At the HSE06@PBE level, hexagonal BN (uniaxially strained by -1% along [1-100]) (remark: doubtful: the cell may not be fully relaxed) shows a calculated energy gap of 4.83 eV. As measured, unstrained BN (h-BN, P63/mmc) has a band gap of 5.9 eV (approximate).
At the PBE level, a sheet of Pt3Se4S2 shows a calculated lowest direct bandgap of 1.641 eV.
According to PET-MAD-S 1.6 (machine-learned potential), Ba$_{2}$InVO$_{6}$ (P4/mmm, no. 123) has a Voigt–Reuss–Hill shear modulus of 89.63 GPa, an isotropic Young's modulus in the Voigt–Reuss–Hill (VRH) scheme of 222.5 GPa, an elastic stiffness c11 of 274.5 GPa, an elastic stiffness c12 of 98.08 GPa, an elastic stiffness c13 of 78.89 GPa and an elastic stiffness c33 of 234.6 GPa.
At the GW (G₀W₀@PBE) level, SnO (Cmc2$_{1}$, no. 36) shows a calculated energy gap of 1.70 eV. When SnO (P4/nmm) is measured, the band gap is 0.7 eV.
According to MACE-MPA-0 (machine-learned potential), Ba$_{2}$LaCu$_{2}$BiO$_{7}$ (Pmm2, no. 25) has an enthalpy of formation of -2.05 eV per atom.
At the PBEsol level, WSnS4 (Cmmm) (on the lattice of VSnS4) shows an electronic density of states near the Fermi level (within about 0.2 eV) of 0.586 states/eV per atom.
According to r2SCAN, TiNbCN (Cm, no. 8) ((001) in-plane biaxial strain of -0.75%) has an electronic density of states near the Fermi level (within about 0.4 eV) of 0.325 states/eV per atom, an energy relative to the unstrained structure of 2.286 meV/atom and a mean biaxial stress (tension positive) of -4.487 GPa.
According to HSE06, ordered BiTe$_{0.5}$Se$_{0.5}$ (P3m1, no. 156) (remark: doubtful: the step to a band edge, which was taken from another method's bands, may not hold here) has a calculated energy gap of 0.16 eV.
According to PBEsol, CoAgAl$_{2}$ (P4/mmm, no. 123) (pressure: 6 GPa) has a volume per atom of 13.1 Å3/atom.
According to PBE+U, Ba$_{3}$Eu$_{3}$C$_{2}$Bi$_{2}$ (P6$_{3}$/mmc, no. 194) has a length of lattice vector a of 7.640 Å and a c-axis lattice parameter of 12.85 Å.
At the MACE-MPA-0+D3(BJ) (machine-learned potential) level, AsTaO$_{4}$ (Pnna, no. 52) shows a relative total energy (Cmmm phase taken as zero) of -157.4 meV/atom.
At the MACE-MPA-0 (machine-learned potential) level, CuGaO2 (P3m1) (remark: without LO-TO splitting) shows a highest optical phonon frequency at Γ of 556 cm-1. As measured, CuGaO2 (rhombohedral delafossite, R-3m) has a highest zone-centre phonon of 729 cm⁻¹ (Raman spectroscopy).